Na2AcYSe4 [P2/m] | PBEsol (remark: doubtful) | CBM effective mass: 0.50 m_e
CuPd [P4/mmm, No. 123], in the AuCu lattice | HISS+SOC | calculated band gap: 0.00 eV; vs lab value: unstrained CuPd (Pm-3m): band gap = 0 eV (metallic, no gap)
Cu₂AuSbS₄ [I-42m, No. 121], uniaxially strained by +1% along [001] | r2SCAN | volume: 20.7 Å3/atom
ordered MgSe₀.₂₅Te₀.₇₅ [I-42m, No. 121], (001) in-plane biaxial strain of -1.6% | DD-RSH-CAM+SOC | calculated minimum direct band gap: 3.425 eV
YLaSeS [R3m, No. 160] | HSE06 | calculated band gap: 0.00 eV
InZnIrZr [F-43m, No. 216] | WC | average DOS within approximately ±0.2 eV of the Fermi level: 0.243 states/eV per atom | average band velocity magnitude at E_F: 2.760 10⁵ m/s
Fe₅As [Cmmm, No. 65] | HSE06 (remark: doubtful: it relaxed to a cell whose proportions differ from the given one's by over 8%) | volume: 13.1 Å3/atom
ZnCdRb₂F₆ [Fm-3m, No. 225] | HSE06 | calculated band gap: 5.60 eV
ZnSrSb [P6₃/mmc, No. 194] | PBEsol | calculated band gap: 0.00 eV
ordered Ta₀.₇₅Nb₀.₂₅As [C2, No. 5] | HSE06 (remark: doubtful: it includes the strain energy of another functional's geometry) | formation energy referenced to the I41md phases of NbAs and TaAs: -1.780 meV per atom
AsSbSeTe₂ [C2/m, No. 12] | r2SCAN+D3(BJ) | CBM effective mass: 0.10 m_e
AlBP2 [Pmn21], +1.5% uniaxial strain along [100] | PET-OMat-S (machine-learned potential) | ΔE vs. the undeformed cell: 2.004 meV per atom | uniaxial stress (+ tensile, − compressive): 2.681 GPa